* Na2HOCl (space group P21/m): r2SCAN+D4 (remark: doubtful) hole conductivity effective mass (directional harmonic mean) 2.220 m₀
* BaCdPH (space group P6₃mc), on the lattice of BaCaPH: DFT (r2SCAN) min. optical phonon freq. at Γ (imag. as negative) 51.53 cm^-1
* BeO2 (space group Pa-3), -1% biaxial strain in the (001) plane: rMS-RPBEl strain-induced change in total energy 1.720 meV atom⁻¹, mean in-plane stress (negative in compression) -3.623 GPa
* La3In2Ga (space group P-3m1), +0.75% uniaxial strain along [11-20]: PET-OMAD-S (machine-learned potential) (remark: doubtful: this method may have relaxed the cell to another structure than the given one) min. optical phonon freq. at Γ (imag. as negative) 24.77 cm^-1
* A15 V3Si (space group Pm-3n), +0.8% uniaxial strain along [111]: DFT (r2SCAN) atomic volume 12.8 Å3/atom; vs experiment: unstrained V3Si (Pm-3n): volume = 13.24 Å³/atom (diffraction)
* Ca₆S₅ (calcium sulfide) (space group C2/m): MACE-MPA-0+D3(BJ) (machine-learned potential) E_form -2.07 eV per atom
* Ir-Rh-Cu compound IrRhCu₂ (space group P4mm): DFT (r2SCAN) in-plane ρ0 × λ (⊥ c) 9.004 10⁻¹⁶ Ω m², c-axis resistivity scaling figure of merit (ρ0λ) 11.25 10⁻¹⁶ Ω m²
* In₄Ga₃N₇ (indium gallium nitride) (space group R3m): GW (G0W0 from r2SCAN) calculated smallest direct gap 0.704 eV
* K2CdSiSe4 (space group I-4): DFT (r2SCAN) total (electronic + ionic) dielectric constant 11.1
* YAuTe₂ (yttrium gold telluride) (space group R-3m): PET-OMAD-S (machine-learned potential) bulk modulus 37 GPa
* CsAlSe3 (space group Cc), +0.8% biaxial strain in the (001) plane: B3LYP min. optical phonon freq. at Γ (imag. as negative) 17.30 cm^-1
* CaWO₄ (calcium tungsten oxide) (space group P2/c), +1.6% biaxial strain in the (100) plane, other dimensions held: DFT (PBEsol) calculated smallest direct gap 3.573 eV
* Ru-Au-Zn compound RuAuZn₂ (space group P4/mmm): hybrid DFT (HSE06) near-Fermi-level density of states (DOS, window half-width ≈ 0.2 eV) 0.269 states/eV per atom, Fermi velocity averaged over the Fermi surface 7.542 10⁵ m/s, G_VRH 78.99 GPa, E_Hill 204.8 GPa, elastic stiffness c11 264.2 GPa, elastic stiffness c12 114.6 GPa
* ScIn₂BN₄ (space group C2/m): DFT (PBEsol) atomic volume 10.8 Å3/atom
* Pb₂Cd₂SeTe₃ (space group Pm): DFT (r2SCAN) calculated VBM–CBM gap 1.08 eV
* Sc2PtAg (space group P4/mmm): OFR2 E_form -0.78 eV per atom
* Zr₂CSb (space group P6₃/mmc): DFT (PBEsol) E_form -0.90 eV per atom
* Ir-Fe-Ni compound Ir₂FeNi (space group I-4m2): PET-OMat-S (machine-learned potential) elastic stiffness c44 144.7 GPa, νH 0.245, polycrystalline longitudinal elastic wave velocity vl 4.605 km/s, polycrystalline transverse sound velocity 2.676 km/s, elastic Debye temperature θD 376.3 K
* AgHgPSe4 (space group Pc): r2SCAN+D3(BJ)-ATM (remark: doubtful: it includes the strain energy of another functional's geometry) E_form -0.19 eV per atom
* Rb2PdSeS (space group C2/m): MACE-MPA-0 (machine-learned potential) E_form -0.88 eV per atom
* Ti3AlB (space group Pm-3m): DFT-LDA atomic volume 14.7 Å3/atom
* Hf₃C₂F (space group P-3m1): DFT (r2SCAN) near-Fermi-level density of states (DOS, window half-width ≈ 0.2 eV) 0.290 states/eV per atom
* Bi₄SeTe₅ (space group R-3m), +1.6% uniaxial strain along [1-100]: DFT-LDA atomic volume 32.3 Å3/atom
* CoNiCuAl2 (space group P3m1): PET-OMat-S (machine-learned potential) (remark: without LO-TO splitting) ω_max(Γ) 392 cm^-1
* SrIrFeGe₂ (strontium iridium iron germanide) (space group I-4m2): MACE-MPA-0 (machine-learned potential) maximum phonon frequency at Γ (simulation cell) 218.7 cm^-1
* NbW4 (space group I4/m): DFT (PBEsol) atomic volume 16.0 Å3/atom
* CdZnS₂ (cadmium zinc sulfide) (space group P-4m2), at 1.5 GPa: DFT (r2SCAN) a 3.925 Å, unit-cell parameter c 5.680 Å, crystallographic density Dx 4.590 g/cc, average nearest-neighbour interatomic distance 2.381 Å, shortest S–X distance (X in the first shell) 2.337 Å, longest S–neighbour distance in the first coordination sphere 2.514 Å
* Mg-Ni-In compound MgNi₂In (space group P4/mmm): DFT (r2SCAN) in-plane ρ0 × λ (⊥ c) 8.337 10⁻¹⁶ Ω m², c-axis resistivity scaling figure of merit (ρ0λ) 7.851 10⁻¹⁶ Ω m²
* Sr₂Ca₂Mg₂SbAsP₂ (space group Cm): MACE-MPA-0 (machine-learned potential) bulk modulus 44 GPa
* SrBi2ZrO6 (space group R-3): DFT (PBEsol) (remark: without LO-TO splitting) ω_max(Γ) 637 cm^-1
* RbBiSeTe (space group R3m): PET-MAD-S 1.6 (machine-learned potential) E_form -0.82 eV per atom
* Ga₄AlAs₃Sb₂ (space group R3m), -2.4% biaxial strain in the (10-10) plane: DFT (r2SCAN) atomic volume 24.3 Å3/atom